Simulation summary

Task: estimate the PET-OMat-S (machine-learned potential) result for Ni$_{2}$Ag$_{3}$Cu$_{11}$ in P3m1, no. 156.
Answer: C44 37.05 GPa

Task: estimate the PBEsol result for Y$_{2}$Zr$_{2}$O$_{5}$Se$_{2}$ in I4/mmm, no. 139 (4 GPa).
Answer: atomic volume 17 A^3/atom

Task: estimate the GFN1-xTB (tight binding) result for beta-SiC (uniaxially strained by +2.4% along [001]).
Answer: electron band mass 0.44 m0
As measured, unstrained SiC (zincblende, F-43m) has an electron mass of 0.31 m_e.

Task: estimate the LDA result for Y6ScGaN8 in C2/m.
Answer: E$_{form}$ -1.9 eV atom⁻¹

Q: What does PBE give for LiHTa$_{2}$O$_{6}$ in R3, no. 146?
A: The hole conductivity effective mass (directional harmonic mean) is 1.894 m0.

Q: What does PBE give for NbOTe in Pmn2$_{1}$, no. 31 (5 GPa)?
A: The DOS within ~0.2 eV of E$_{F}$ is 0.597 states/eV per atom.

Q: What does WC give for Pt2GeSi in P21/c?
A: The E$_{form}$ is -0.6 eV atom⁻¹.

Task: estimate the PBE+D3(BJ) result for WTaS$_{2}$Se$_{2}$ in P$\bar{3}$m1, no. 164.
Answer: DOS within ~0.4 eV of E$_{F}$ 0.327 states/eV per atom

Task: estimate the PET-OMAD-S (machine-learned potential) result for Ga$_{5}$AlN$_{6}$ in Cm, no. 8.
Answer: E$_{form}$ -0.8 eV atom⁻¹

Q: What does LDA give for MgO in P4/mmm, no. 123?
A: The highest Gamma-point phonon wavenumber of the calculated cell is 679.6 cm-1.

Q: What does PBEsol give for CrMoB$_{8}$ in C2/m, no. 12 (+3% biaxial strain parallel to (010))?
A: The maximum first-shell Mo–neighbour separation r$_{max}$ is 2.329 Å and the out-of-plane strain ε$_{⊥}$ for the (010) orientation is -1.204 %.

Task: estimate the WC result for CsB$_{2}$C$_{6}$ in Amm2, no. 38 (uniaxially strained by +0.8% along [010]).
Answer: computed band gap 0.0 eV

Task: estimate the LDA result for TiSiC2 in P3m1.
Answer: atomic volume 11 A^3/atom

Q: What does PET-OMAD-S (machine-learned potential) give for Ba$_{2}$SnTiO$_{6}$ in P4/mmm, no. 123 (biaxially strained by +1.6% in the (001) plane, cell otherwise fixed)?
A: The energy relative to the unstrained structure is 7.693 meV atom⁻¹ and the average in-plane stress (tensile positive) is 5.561 GPa.

Task: estimate the PBE+D3(BJ) result for Mo4Se5Te3 in P3m1.
Answer: hole conductivity effective mass (directional harmonic mean) 1.195 m0

Task: estimate the MACE-MPA-0 (machine-learned potential) result for HT-lithium cobalt oxide.
Answer: C44 37.23 GPa, VRH Poisson's ratio 0.313, aggregate compressional wave velocity V$_{P}$ 6.916 km/s, transverse wave speed c$_{T}$ in a polycrystalline solid 3.605 km/s and Debye characteristic temperature from elastic data 588.5 K
In the lab, it shows a Poisson's ratio of 0.24 (pulse-echo ultrasound), a longitudinal speed of sound of 6.96 km/s (roughly, at 95% of full density, by pulse-echo ultrasound, on a textured polycrystal) and a transverse speed of sound of 4.088 km/s (polycrystal, 95% dense, ultrasonic pulse-echo).

Q: What does RPBE give for RuLaCa2O6 in R-3 (remark: not the ground state)?
A: The computed band gap is 0.5 eV.

Task: estimate the PBE result for ordered Cd$_{0.75}$Mg$_{0.25}$Se$_{0.75}$Te$_{0.25}$ in P3m1, no. 156.
Answer: hole conductivity effective mass (directional harmonic mean) 0.308 m0

Task: estimate the r2SCAN+rVV10 result for SnPBr in P3m1 (at 2 GPa) (remark: without LO-TO splitting).
Answer: highest phonon wavenumber at q = 0 (without LO–TO splitting) 326 cm-1

Q: What does PBEsol give for GeBiSbTe4 in I-4m2?
A: The E$_{form}$ is 0.0 eV atom⁻¹.

Task: estimate the PBEsol result for CaCdAsBr in Pmm2.
Answer: computed band gap 1.0 eV

Task: estimate the LDA result for NiAs-type CrSb in P6$_{3}$/mmc, no. 194.
Answer: DOS within ~0.2 eV of E$_{F}$ 0.691 states/eV per atom, spin polarization near the Fermi level 22.66 % and maximum spin magnetic moment on a single atom 2.287 μ_B
When it is measured, the ordered moment is 2.5 μB (for Cr, 5 K, neutron powder diffraction).

Task: estimate the LDA result for AuSn in P3m1, no. 156.
Answer: computed band gap 0.0 eV
When AuSn (B8_1, P63/mmc) is measured, the band gap is 0 eV (a metal, no gap).

Q: What does RPBE give for a freestanding sheet of ordered W$_{0.5}$Mo$_{0.5}$S$_{2}$?
A: The E$_{vac}$ − E$_{VBM}$ is 5.6 eV.

Q: What does r2SCAN give for Ge3Sb4 in Fd-3m (remark: without LO-TO splitting)?
A: The highest phonon wavenumber at q = 0 (without LO–TO splitting) is 183 cm-1.

Q: What does LDA give for Hf$_{5}$C$_{2}$N$_{3}$ in R$\bar{3}$m, no. 166 (-3% biaxial strain parallel to (0001))?
A: The DOS within ~0.2 eV of E$_{F}$ is 0.226 states/eV per atom.

Q: What does PBE+D3(BJ) give for TiReSe$_{4}$ in P$\bar{6}$m2, no. 187?
A: The lattice parameter a is 3.397 Å, the unit cell dimension c is 12.17 Å, the ρ is 7.511 g/cm3, the average nearest-neighbour interatomic distance is 2.534 Å, the minimum first-shell distance around Re is 2.523 Å and the maximum first-shell Re–neighbour separation r$_{max}$ is 2.523 Å.

Q: What does PET-MAD-S 1.6 (machine-learned potential) give for HfSi3C2Ge2 in P3m1?
A: The atomic volume is 15 A^3/atom.

Q: What does HSE06@PBE give for InAlO3 in P63/mmc (+1% biaxial strain in the (0001) plane)?
A: The computed band gap is 3.9 eV.

Q: What does vdW-DF-cx give for Y2Sc2AlN5 in Cm (-3.6% uniaxial strain along [100])?
A: The computed band gap is 0.4 eV.

Q: What does LAK give for ordered ZnS$_{0.5}$Se$_{0.5}$ in P3m1, no. 156 (-0.8% biaxial strain parallel to (0001))?
A: The hole conductivity effective mass (directional harmonic mean) is 0.449 m0.

Q: What does r2SCAN give for Hf$_{3}$Mo$_{3}$C$_{2}$N$_{4}$ in P$\bar{3}$m1, no. 164?
A: The lattice parameter a is 3.073 Å, the unit cell dimension c is 16.73 Å, the ρ is 10.96 g/cm3, the average nearest-neighbour interatomic distance is 2.242 Å, the minimum first-shell distance around N is 2.228 Å and the maximum first-shell N–neighbour separation r$_{max}$ is 2.289 Å.